DFT results

According to LAK, hafnium zirconate (HfZrO4) (space group I41/a, no. 88) has a calculated Eg of 5.03 eV.
According to DFT (PBEsol), Al3GaO6 (space group R-3, no. 148) (uniaxially strained by +2% along [11-20], zero transverse strain) has a calculated Eg of 4.13 eV. In experiments on Al3GaO6 (alloy, R-3c), the band gap is 7.88 eV (film, XPS energy-loss onset).
At the HSEsol level, a nanosheet of Pd2SeTe shows a calculated Eg of 0.00 eV.
According to hybrid DFT (HSE06), elemental selenium (Se) (space group P3121, no. 152) has a calculated Eg of 1.11 eV. When Se (P3121) is measured, the band gap is 1.8 eV (grey (trigonal)).
At the DFT (PBEsol) level, rhombohedral tetraaluminium tricarbide (uniaxially strained by +3% along [0001], zero transverse strain) shows a calculated Eg of 1.18 eV. In experiments on unstrained Al4C3 (R-3m), the band gap is 2.0 eV (approximate value).
According to vdW-DF-cx, Cr3Mn3O8 (space group R-3m, no. 166) (remark: not the ground state) has a calculated Eg of 0.00 eV.
According to hybrid DFT (HSE06), Ba2ZrTiO6 (space group P4/mmm) (-1.6% uniaxial strain along [001]) has a calculated Eg of 3.66 eV. Experimentally, unstrained Ba2ZrTiO6 (alloy, Pm-3m) has a band gap of 3.3 eV (diffuse reflectance).
According to optB88-vdW, BInN2 (space group Pmm2, no. 25) has a calculated Eg of 0.87 eV.
According to PBE+D3(BJ), Mo2SSe3 (space group P3m1, no. 156) (+4.5% [1-100]/[11-20] shear strain) has a calculated Eg of 0.64 eV.
At the AM05 level, cubic caesium lead fluoride (space group Pm-3m, no. 221) shows a calculated Eg of 2.90 eV.
At the GW (G0W0@PBE) level, silver hydrogen difluoride (AgHF2) (space group R-3m, no. 166) shows a calculated Eg of 4.81 eV.
At the optB88-vdW level, NbTiMo2Si8 (space group Pm) shows a calculated Eg of 0.00 eV.
According to hybrid DFT (HSE06), a nanosheet of diantimony tritelluride (Sb2Te3) (in-plane εxx = εyy = -3%) has a calculated Eg of 1.07 eV.
At the hybrid DFT (HSE06) level, Ba2O6PV (space group P4/mmm, no. 123) shows a calculated Eg of 0.00 eV.
According to hybrid DFT (HSE06), InN6Y5 (space group P2/m, no. 10) has a calculated Eg of 1.64 eV.
According to DFT (PBEsol), Ba2CaMoO6 (space group I4/m, no. 87) has a calculated Eg of 2.12 eV.